Calculated properties

Compound, Symmetry, Case, Method, Remark, Result, observed
Li6CoCl8, I4/mmm, "Mg at the Li position, 1-in-12 replacement", PBEsol, -, "a 7.153 Å; c 10.10 Å; ⟨d_NN⟩ (dopant site, 6-fold coordination) 2.482 Å; change in cell volume per atom 0.384 %", -
HInO2, Pmn2_1, "(110) face, 13.6 Å thin film", PBE, -, film thickness measured between the outermost atomic centers 12.06 Å; shortest interatomic distance d_min 1.002 Å, -
beta-bismuth monoiodide, -, "Se at the I position (site 2 of 2), 1-in-12 replacement", r2SCAN+D3(BJ), doubtful, substitutional energy 1.0 eV, -
MoSiC2, P6_3mc, -, PBEsol, -, density of states N(E) averaged over approximately E_F ± 0.2 eV 0.350 states/eV per atom; Hill-averaged shear modulus G_H 101.8 GPa; Young's modulus E in the Hill approximation 265.2 GPa; stiffness matrix element C11 377.6 GPa; stiffness matrix element C12 155.8 GPa; stiffness matrix element C13 125.1 GPa, -
Li6ZnCl8, Fm-3m, "neutral interstitial F atom, periodic cell with 30 atoms", PBEsol+D3, -, cell spin magnetic moment 1 Bohr magnetons; maximum local spin moment 0.243 Bohr magnetons, -
RuCoAl2, Fm-3m, -, PBE, doubtful, density of states N(E) averaged over approximately E_F ± 0.4 eV 0.501 states/eV per atom, -
SrCu2O3, Cmmm, -, PBEsol, -, density of states N(E) averaged over approximately E_F ± 0.2 eV 0.307 states/eV per atom, -
HfTaAlC, P-3m1, "In at the Al position, 1-in-8 replacement", PBE, -, "a 3.192 Å; c 14.23 Å; ⟨d_NN⟩ (dopant site, 12-fold coordination) 3.093 Å; change in cell volume per atom 1.023 %", -
CsCl-type RuSi, Pm-3m, "As substituting for Si, 1 in 16", PBEsol, -, substitutional energy 1.7 eV, -
Cu2Al3, Immm, "(001) surface, 20.8 Å film", PBEsol, -, ⟨d_NN⟩ 2.630 Å; film thickness measured between the outermost atomic centers 19.47 Å; shortest interatomic distance d_min 2.608 Å, -
TaNbN2, Cmc21, "Ti substituting for Ta, 1 in 8", r2SCAN, -, substitutional energy -0.5 eV, -
Ni3GaN, Pm-3m, -, PBE, -, a 3.784 Å; D_calc 7.965 g/cm^3; ⟨d_NN⟩ 2.049 Å; average bond length from Ni to its 2 closest atoms 1.892 Å, -
hafnium disulfide, P6_3mc, "neutral interstitial H atom, 24-atom host supercell, Hf-rich regime", PBE+D3(BJ), -, energy of formation 0.7 eV, -
RuTi, R-3m, -, PBE, -, density of states N(E) averaged over approximately E_F ± 0.4 eV 0.288 states/eV per atom, -
Ta2NbN3, Amm2, "(010) surface, 4.4 Å film", PBE, doubtful: it includes the strain energy of another functional's geometry, surface formation energy 3.1 J m-2, -
TiO2, Pnma, "(001) surface, 9.0 Å film", PBEsol, -, surface formation energy 0.8 J m-2, "TiO2 (rutile, P42/mnm): mean surface energy 2.2 J/m² (anhydrous surface)"
wurtzite indium phosphide, -, "(10-10) face, 10.9 Å thin film", HSE06@PBE, -, valence band maximum below the vacuum level 5.6 eV, InP (F-43m): ionisation energy 5.7 eV (sum of gap and electron affinity)
1T-SnSSe, -, "sheet, 5-layer slab", r2SCAN+D3(BJ), -, hole effective mass (harmonic mean over directions) 0.428 mₑ, -
lithium zinc thiophosphate, I-4, "neutral Zn antisite on the P site, periodic cell with 35 atoms", LDA, "doubtful: the moment doesn't fit the electron count, so bands are partly filled on this k-mesh", theoretical maximum bandgap in the neighbourhood of the Fermi energy 2.208 eV; theoretical energy of the lowest unoccupied state relative to the highest occupied state 0.000 eV, "undoped LiZnPS4 (I-4): band gap 3.38 eV (powder, optical gap)"
TiSSe, P3m1, -, MS2, -, density of states N(E) averaged over approximately E_F ± 0.2 eV 0.181 states/eV per atom, -
Mg2Zn2SnSiO8, Imm2, -, vdW-DF-cx, -, formation energy from the elements -2.2 eV/atom, -
manganese disulfide, P-1, "sheet, 1L", r2SCAN+rVV10, -, theoretical minimum vertical band gap 0.875 eV, -
MoTe2, -, sheet, HSE06, -, valence band maximum below the vacuum level 5.2 eV, -
CsK3Cl4, Pm-3m, "neutral K vacancy, 32-atom cell, from the pure elements", MACE-MPA-0+D3(BJ) (machine-learned potential), -, energy of formation 3.2 eV, -